DFT results

formula & symmetry & case & experiment & functional & average volume per atom [Å3/atom] \\
\hline
PbAlS₂F & P4/mmm, no. 123 & - & - & PET-MAD-S 1.6 (machine-learned potential) & 17.6 \\
In6AlGaS8 & Amm2 & - & - & GGA-PBE & 27.4 \\
ordered Hf₀.₅Zr₀.₅N & P6̄m2, no. 187 & uniaxial strain ε = -2.25% along [11̄00] & - & PET-OMAD-S (machine-learned potential) & 11.4 \\
LiFeNbO₄ (lithium iron niobium oxide) & Imma, no. 74 & - & - & PET-OMat-S (machine-learned potential) & 12.1 \\
InPO₄ & Pnma, no. 62 & - & InPO4 (Cmcm): volume 11.75 Å³/atom (diffraction) & GGA-PBEsol & 12.5 \\
AuIn₄ intermetallic & C2/m, no. 12 & +2% equibiaxial strain in (100) & - & PET-OMAD-S (machine-learned potential) & 24.2 \\
Fe₂CoPd₃Ni₂ intermetallic & Pmmm, no. 47 & -1.5% equibiaxial strain in (100) & - & MACE-MPA-0 (machine-learned potential) & 12.9 \\
RbAlO2 & Fd-3m & -1.6% biaxial strain in the (111) plane & unstrained RbAlO2 (Fd-3m): volume 15.47 Å³/atom (diffraction) & PET-OMAD-S (machine-learned potential) & 15.9 \\
WV₇N₈ (tungsten vanadium nitride) & P3̄m1, no. 164 & - & - & GGA-PBEsol & 8.6 \\
K6ZnTe4 & P63mc & - & - & GGA-PBE & 40.2 \\
BiSb3Sn4O14 & R-3m & - & - & MACE-MPA-0+D3(BJ) (machine-learned potential) & 13.4 \\
HfTeO₄ & Cmmm, no. 65 & - & - & GGA-PBE & 13.7 \\